Calculated properties

LiMoPO in Pmma, under biaxial strain of +1.2% in the (100) plane
functional: PBEsol
density of electronic states g(E) within roughly 0.2 eV on either side of the Fermi level: 0.636 states/eV per atom
E_strained − E_unstrained: 1.811 meV atom⁻¹
mean biaxial stress (tension positive): 1.948 GPa

Cu2HgSnS3Te in Cm
functional: PBEsol
volume per atom: 22.8 Å^3/atom

C8H8BrNSe2 in P21
functional: HSE06+D3(BJ)
remark: doubtful: it includes the strain energy of another functional's geometry
formation enthalpy: 0.03 eV/atom

Mg2GeO4 in Imma
functional: HSE06
theoretical density: 4.297 g/cm^3
average distance from each atom to its closest neighbor: 1.859 Å
unit cell dimension a: 5.814 Å
lattice constant b: 11.75 Å
cell length c: 8.380 Å
average of the 4 shortest interatomic distances from the Ge site: 1.768 Å
measured: Mg2GeO4 (olivine, Pnma): density = 4.04 g/cm³

In3S4 in Fd-3m
functional: PBEsol
volume per atom: 23.8 Å^3/atom
measured: volume = 22.02 Å³/atom (diffraction)

LiZn2AlSe4 in I-4
functional: SevenNet-l3i5 (machine-learned potential)
volume per atom: 23.4 Å^3/atom

In6AlGaAs8 in Amm2
functional: r²SCAN
reciprocal of the direction-averaged inverse hole effective mass: 0.077 m0

Cd5HgS3TeSe2 in Cm, under biaxial strain of -1.6% in the (001) plane
functional: SevenNet-0 (machine-learned potential)
E_strained − E_unstrained: 2.446 meV atom⁻¹
mean biaxial stress (tension positive): -0.853 GPa